Pd5CdAs (P4/mmm)
functional: PBE
DOS within ~0.4 eV of EF: 0.382 states/eV per atom

KNi₂Se₂ (I4/mmm, tetragonal)
functional: r2SCAN
DOS within ~0.4 eV of EF: 1.016 states/eV per atom

Ag₃Cu₄Al₃ (P3m1, trigonal), Pt_Cu defect (site 3 of 4), 25% Pt-doped
functional: TPSS
DOS within ~0.4 eV of EF: 0.301 states/eV per atom

NaLiGaH2 (I4mm), Si substituting for Ga, 1 in 5
functional: PBE+D4
DOS within ~0.4 eV of EF: 0.113 states/eV per atom

Ti₂ZrCN₂ (I4mm, tetragonal), B_N defect (next to 2 Ti and 4 Zr), sublattice concentration 1/10
functional: PBEsol
DOS within ~0.4 eV of EF: 0.326 states/eV per atom

SrCu2As2 (I4/mmm), Zn substituting for Cu, 1 in 10
functional: PBEsol
DOS within ~0.4 eV of EF: 0.377 states/eV per atom

NbMoCN (P3m1, trigonal), Cl_C defect, sublattice concentration 1/9
functional: PBE
DOS within ~0.4 eV of EF: 0.394 states/eV per atom

GaAlNP (Pmm2, orthorhombic), O_P defect, 25% O-doped
functional: PBE
DOS within ~0.4 eV of EF: 0.122 states/eV per atom

Mo (Im-3m)
functional: LDA
DOS within ~0.4 eV of EF: 0.623 states/eV per atom

Ti₂GaAs₃ (P6̄m2, hexagonal), Ge_As defect (next to 3 Ga and 3 Ti), sublattice concentration 1/12
functional: r2SCAN
DOS within ~0.4 eV of EF: 0.536 states/eV per atom

Ti7Nb3Si6 (P-62m), Ta substituting for Ti (8-fold site), 7.14% Ta
functional: optB88-vdW
DOS within ~0.4 eV of EF: 0.847 states/eV per atom

NbWO₄ (P6̄m2, hexagonal), neutral V_Nb defect, 24-atom supercell
functional: BLYP
remark: doubtful
DOS within ~0.4 eV of EF: 0.176 states/eV per atom

HfNbS₄ (P3̄m1, trigonal), N_S defect (next to 3 Hf), 25% N-doped
functional: r2SCAN+D3(BJ)
DOS within ~0.4 eV of EF: 0.559 states/eV per atom

TaC (I4/mmm, tetragonal)
functional: PBE
DOS within ~0.4 eV of EF: 0.320 states/eV per atom
directionally averaged bare plasma frequency: 8.167 eV
Drude plasma frequency for light polarized in the basal plane: 8.176 eV
c-axis Drude plasma frequency: 8.148 eV
direction-averaged ρλ: 7.058 10⁻¹⁶ Ω m²
ρλ figure of merit for basal-plane transport: 7.037 10⁻¹⁶ Ω m²
lab value: TaC (Fm-3m): plasma energy 7.9 eV (fit to optical phase data)

aurostibite (AuSb₂)
functional: LAK
DOS within ~0.4 eV of EF: 0.397 states/eV per atom

ZrTa₄C₅ (R3̄m, rhombohedral), Cl_C defect (site 2 of 3), sublattice concentration 1/20
functional: rev-vdW-DF2
DOS within ~0.4 eV of EF: 0.296 states/eV per atom

Pt
functional: PBE
remark: doubtful
DOS within ~0.4 eV of EF: 1.546 states/eV per atom

HfZr2TiN4 (R3m)
functional: LAK
DOS within ~0.4 eV of EF: 0.350 states/eV per atom

Al₂NP (R3̄m, rhombohedral), neutral P_Al defect, 28-atom supercell
functional: TPSS
DOS within ~0.4 eV of EF: 0.185 states/eV per atom

W₂MoReS₈ (Pm, monoclinic)
functional: PBE+D3(BJ)
remark: doubtful
DOS within ~0.4 eV of EF: 0.329 states/eV per atom

Bi₃Se₄ (R3̄m, rhombohedral)
functional: r2SCAN+D4
remark: doubtful
DOS within ~0.4 eV of EF: 0.339 states/eV per atom

η-AuSn₄ (Ccce, orthorhombic), Ag_Au defect, 25% Ag-doped
functional: r2SCAN+rVV10
DOS within ~0.4 eV of EF: 0.385 states/eV per atom

tetragonal YBa₂Cu₃O₆ (P4/mmm, tetragonal), C_O defect (6-fold site), 8.33% C-doped
functional: PBEsol
DOS within ~0.4 eV of EF: 0.176 states/eV per atom

LiNbO3-type InFeO3 (R3c), Cd substituting for Fe, 25% Cd
functional: revTPSS
remark: not the ground state
DOS within ~0.4 eV of EF: 0.203 states/eV per atom
spin polarisation of the electronic states near the Fermi level: -68.38 %
total spin moment per cell: 12.01 Bohr magnetons
maximum atom-resolved spin moment: 3.995 Bohr magnetons

IrCuAl₂ (P4/mmm, tetragonal), Zn_Al defect, 6.25% Zn-doped
functional: PBEsol
DOS within ~0.4 eV of EF: 0.269 states/eV per atom

L12-ordered NiPt₃
functional: PBEsol
DOS within ~0.4 eV of EF: 1.471 states/eV per atom
spin polarisation of the electronic states near the Fermi level: -24.94 %
maximum atom-resolved spin moment: 0.570 Bohr magnetons
directionally averaged bare plasma frequency: 7.159 eV
direction-averaged ρλ: 4.394 10⁻¹⁶ Ω m²
enthalpy of mixing ΔH_mix with respect to pure Fm3̄m nickel and Fm3̄m platinum: -64.19 meV/atom

ordered Sn₀.₅Ge₀.₂₅Si₀.₂₅ (P3m1, trigonal)
functional: LDA
DOS within ~0.4 eV of EF: 0.253 states/eV per atom

Zr4CuAuSe8 (F-43m)
functional: PBE
remark: doubtful
DOS within ~0.4 eV of EF: 0.395 states/eV per atom

L12 YAl₃ (Pm3̄m, cubic)
functional: revTPSS
DOS within ~0.4 eV of EF: 0.311 states/eV per atom

Li₂Si (R3̄m, rhombohedral), Cd_Li defect (11-fold site), sublattice concentration 1/16
functional: PW91
DOS within ~0.4 eV of EF: 0.199 states/eV per atom

SrPtAs (P63/mmc), (11-20) surface, 4.3 Å film
functional: PW91
DOS within ~0.4 eV of EF: 0.603 states/eV per atom

NiAl (R3̄m, rhombohedral), Pd_Ni defect, +1.6% (0001) biaxial strain ({111} of the parent cubic lattice), 1 out of 16 replaced
functional: r2SCAN
DOS within ~0.4 eV of EF: 0.448 states/eV per atom